Ge3Si7 (space group Cm, #8), -1.6% [010] uniaxial strain by DFT (PBE) → atomic volume 21.2 Å^3/atom
Cs2RbBr3 (space group I4/mmm, #139) by SevenNet-l3i5 (machine-learned potential) → atomic volume 48.5 Å^3/atom
kesterite-type CZTS, +3% [100] uniaxial strain by PET-OMAD-S+D3(BJ) (machine-learned potential) → atomic volume 18.9 Å^3/atom; vs experiment: unstrained Cu2ZnSnS4 (I-4): volume 20.02 Å³/atom (293 K, diffraction)
PdGeAs (space group F-43m, #216) by DFT (PBE) → atomic volume 19.3 Å^3/atom
TiHfS2Se2 (space group P2/m, #10) by PBE+D3(BJ) → atomic volume 21.1 Å^3/atom
β-cesium chloride by DFT (r2SCAN) → atomic volume 42.9 Å^3/atom; vs experiment: volume 43.24 Å³/atom (diffraction)
TiSiC2 (space group P3m1, #156) by DFT (PBE) → atomic volume 11.8 Å^3/atom
CdPbO2 (space group P4/mmm, #123) by DFT (PBE) → atomic volume 15.9 Å^3/atom
magnesium silicon arsenide (space group Pna2_1, #33) by PET-OMat-S (machine-learned potential) → atomic volume 24.2 Å^3/atom
Cd4S3Se (space group P3m1, #156) by DFT (r2SCAN) → atomic volume 26.2 Å^3/atom
B1 yttrium arsenide by DFT (r2SCAN) → atomic volume 24.7 Å^3/atom; vs experiment: volume 24.21 Å³/atom (diffraction)
ZrNb5 (space group P2/m, #10) by ADP (force field) → atomic volume 18.5 Å^3/atom
zinc indium selenide (space group Aem2, #39) by SevenNet-0+D3(BJ) (machine-learned potential) → atomic volume 26.8 Å^3/atom; vs experiment: ZnIn2Se4 (I-4): volume 26.60 Å³/atom (diffraction)
wurtzite ZnO (space group P63mc) by WC → atomic volume 11.9 Å^3/atom; vs experiment: volume 11.90 Å³/atom (293 K, diffraction)
CsCl-type cesium fluoride by DFT (PBEsol) → atomic volume 23.2 Å^3/atom; vs experiment: CsF (Fm-3m): volume 27.11 Å³/atom (diffraction)
HfZr2Nb2N5 (space group I4mm) by DFT (PBEsol) → atomic volume 11.2 Å^3/atom
NbWSi4 (space group P2_1/m, #11), ε_biax = +2.4% in the (001) plane by DFT (PBEsol) → atomic volume 14.5 Å^3/atom
La3YO6 (space group P3m1, #156) by PET-MAD-S 1.6 (machine-learned potential) → atomic volume 15.6 Å^3/atom
In5Sb4As (space group R3m, #160), -3% [0001] uniaxial strain by DFT (PBEsol) → atomic volume 32.9 Å^3/atom
Ba2ScNbO6 (space group P4/mmm, #123), ε_biax = -2% in the (001) plane by PET-OMat-S (machine-learned potential) → atomic volume 14.2 Å^3/atom
Zr5CN4 (space group C2/m, #12), ε_biax = +3% in the (001) plane by MACE-MPA-0 (machine-learned potential) → atomic volume 12.9 Å^3/atom
MoPC (space group Pmm2, #25) by DFT (PBE) → atomic volume 12.6 Å^3/atom
In2S2Te (space group I4/mmm, #139) by PET-MAD-S 1.6 (machine-learned potential) → atomic volume 24.2 Å^3/atom
Ca2CdZn2O5 (space group R3m, #160) by MACE-MPA-0 (machine-learned potential) → atomic volume 15.6 Å^3/atom